Calculated properties

When the Sr8Sn7AsO24(211) surface (No. 1) is calculated with r²SCAN (remark: may be polar), the surface energy γ is 1.21 J m⁻².

When a neutral Cd vacancy in CdAl2SnAs4 (I-4) (Cd-rich) is calculated with r2SCAN+rVV10, the formation energy is 2.85 eV.

We ran HSE on Al2SeS (No. 160) and found that its magnetic moment per atom is 0.00 μ_B/atom.

We ran r²SCAN on ZnScGaTiO6 (No. 10) and found that its formation enthalpy is -2.80 eV/atom.

When YbCo2Si2 (No. 139) is calculated with r²SCAN, the average vacancy-set energy is 2.50 eV.

When ZnCr2O4 (zinc chromite) (No. 227) is calculated with r2SCAN+U, the volume per atom is 10.3 Å^3/atom. When it is measured, the volume is 10.32 Å³/atom (298 K, diffraction).

We ran r2SCAN+rVV10 on RuTeS (No. 29) and found that its volume per atom is 18.4 Å^3/atom.

When Li2SrBr4 (No. 36) is calculated with r²SCAN, the magnetic moment per atom is 0.00 μ_B/atom.

When KTaW2Te3 (P21/m) is calculated with r2SCAN+rVV10, the volume per atom is 27.1 Å^3/atom.

When topaz (Al2SiO4F2) is calculated with DD-r2SCANH, the smallest vertical gap relative to the band gap Eg, both from DD-r2SCANH is 0.00 eV.

When the Ba3Sc2Te2O12(11-20) surface (No. 187) is calculated with r²SCAN, the IP is 5.94 eV.

We ran r²SCAN on the BiV3O9(130) surface (No. 20) and found that its surface energy γ is 0.26 J m⁻².

When Be2SeS (P63mc) is calculated with a search for surface states (r2SCAN), the calculated energy range of the band gap covered by surface states is 0.37 eV, the calculated band gap narrowing due to occupied surface states is 0.00 eV and the calculated extent of unoccupied surface states into the band gap is 0.37 eV.

We ran r²SCAN on Ba4Ag2O (P21/m) and found that its formation enthalpy is -0.91 eV/atom.

When CaLaAl2O5F (No. 51) is calculated with r²SCAN, the volume per atom is 10.6 Å^3/atom.

When CsGe6Nb24Te24 (No. 83) is calculated with r2SCAN+rVV10, the modulus of elasticity in shear is 13 GPa and the Young modulus is 33 GPa.

When the Cu_i defect in Rb3LiHf11Te24 (No. 2) is calculated with r2SCAN+rVV10 (remark: may include the filling of a band), the binding energy of an extra copper atom to the host lattice is -0.02 eV.

We ran HSE on Na2Si2O5 (disodium disilicate) (No. 57) and found that its calculated band-gap energy is 6.21 eV.

When Fr3WAsSe3 (No. 62) is calculated with r²SCAN, the modulus of elasticity in shear is 4 GPa and the Young modulus is 12 GPa.

When ScZr6Sn2N6 (R-3m) is calculated with r²SCAN, the formation enthalpy is -1.63 eV/atom.

When Li2Cu2SiTe3Se (Pnma) is calculated with r²SCAN, the modulus of elasticity in shear is 20 GPa and the Young modulus is 51 GPa.

When CsZr12Si12Te8Se4I (No. 65) is calculated with r2SCAN+rVV10, the Wulff-shape surface energy Σγ_hkl A_hkl/ΣA_hkl is 0.41 J m⁻², the proportion of the equilibrium particle surface occupied by the dominant facet type is 78 %, the ECS flatness is 7.19, the elongation of the equilibrium crystal shape is 1.01, the Wulff crystal sphericity is 0.52 and the formation energy E_f of 5 nm NPs is -0.913 eV/atom.

When RbSr4BiCu2O8 (P-1) is calculated with r²SCAN, the crystallographic density Dx is 5.78 g/cm3, the E_compound − E_competing phases is 36 meV atom⁻¹ and the cohesive energy (E_coh) is 4.61 eV/atom.

We ran PBE0 on Li5Ca4MgSiPN8 (No. 6) and found that its magnetic moment per atom is 0.00 μ_B/atom.

When the Sr2Zn2SnSi(011) surface (No. 59) is calculated with r²SCAN, the ΔE_ads of undissociated NH3 at the r²SCAN level is -0.77 eV.

We ran r²SCAN on Rb2CuNbOTe3 (P21/c) and found that its K0 is 17 GPa.

When RuPt2Au2 (R-3m) is calculated with r²SCAN, the modulus of elasticity in shear is 50 GPa and the Young modulus is 138 GPa.

When Cd(OH)F (P212121) is calculated with HSE06+D3, the magnetic moment per atom is 0.00 μ_B/atom.

When Li4Sc3Zr7Ir8Cu3Sn6Sb4 (Pm) is calculated with r²SCAN, the E_compound − E_competing phases is 44 meV atom⁻¹.

We ran HSE06+D3 on HfTi6S14 (No. 148) and found that its formation enthalpy is -1.46 eV/atom.

When the U2Co3Be(21-30) surface (No. 194) (without spin polarization) is calculated with GGA-PBEsol, the WF is 3.79 eV.

When NbTeSeI2 (No. 2) is calculated with r2SCAN+D4, the K0 is 21 GPa.